* vanadium pentoxide (space group P2_1/c, #14): r²SCAN+U D_calc 3.22 g/cm^3, energy above the lowest-energy combination of other phases 15 meV/atom; vs expt.: V2O5 (rhombic, Pmmn): density = 3.357 g/cm³ (291 K)
* Li2CoFeO4 (space group P2/m, #10): r²SCANh Eg (r2SCANh) 2.32 eV, minimum direct gap minus fundamental gap from r2SCANh 0.00 eV
* ordered MgAs0.5P0.5 (space group P2_12_12_1, #19): r2SCAN incompressibility 58 GPa
* nitric acid monohydrate (space group R-3, #148): r²SCAN+rVV10 D_calc 1.88 g/cm^3, energy above the lowest-energy combination of other phases 13 meV/atom, atomisation energy per atom 3.63 eV atom⁻¹; vs expt.: (H3O)NO3 (solid, Pna21): density = 1.764 g/cm³ (194 K)
* PdSi3P4 (space group I-42m, #121): r²SCAN+rVV10 incompressibility 113 GPa
* PtSnSe (space group Pca2_1, #29): r²SCAN+rVV10 shear modulus μ 64 GPa, tensile modulus 163 GPa
* Zr6PbTe (space group Pm-3, #200), (100) slab: r²SCAN+rVV10 workfunction 3.56 eV
* AgScS2 (space group P3m1, #156): G0W0 from r²SCAN (with r²SCAN's spin-orbit coupling added) theoretical Eg^dir (G0W0+SOC) 3.29 eV, theoretical energy of the minimum direct gap above Eg in G₀W₀ with SO coupling 0.43 eV
* magnesium molybdate (space group P-1, #2): HSE06 theoretical Eg 4.16 eV; vs expt.: MgMoO4 (C2/m): band gap = 4.97 eV (single crystal, optical absorption edge)
* YTa3S6 (space group P6322), temperature: 300: r²SCAN+rVV10 lattice contribution to the c-axis thermal conductivity at 300 K from Boltzmann transport theory at the r2SCAN level 6.53 W/m·K
* NaMg3NbAs4 (space group P-43m, #215), temperature: 600, bands: hse06, carriers: holes, doping: 19: AMSET without the carriers' screening of phonons (r²SCAN's bands fitted to HSE06's, with spin-orbit coupling) hole mobility at 600 K (AMSET) 7 cm2/V·s, AMSET hole mobility along the second-best axis at 600 K 7 cm2/V·s, polar optical phonon (POP) fraction of intrinsic hole scattering at 600 K 92 %, hole POP scattering rate at 600 K (undoped crystal) 237.3 per ps, hole mobility at p = 10¹⁹ cm⁻³ and 600 K (AMSET) 6 cm2/V·s, electrical conductivity σ computed with AMSET for 10¹⁹ cm⁻³ hole doping at 600 K 10 S/cm
* molybdomenite (lead selenite): r²SCAN+rVV10 D_calc 7.14 g/cm^3, energy above the lowest-energy combination of other phases -63 meV/atom, atomisation energy per atom 4.03 eV atom⁻¹; vs expt.: density = 7.12 g/cm³ (molybdomenite, monoclinic, X-ray density)
* Ni2BeZn (space group P4/mmm, #123): r2SCAN mean atomic volume 10.1 Å3/atom
* Bi2Mg4O9 (space group P-3c1): r2SCAN shear modulus μ 77 GPa, tensile modulus 195 GPa
* Cu2V6O15 (space group P-1, #2): r²SCAN+DMFT at 600 K, paramagnetic, with an assumed rate for phonons electrical resistivity at 600 K from dynamical mean-field theory 1300 micro-ohm cm
* Pb4HfSn2TeO13 (space group P2_1, #4), (110) slab: r2SCAN γ_surf 0.98 J/m^2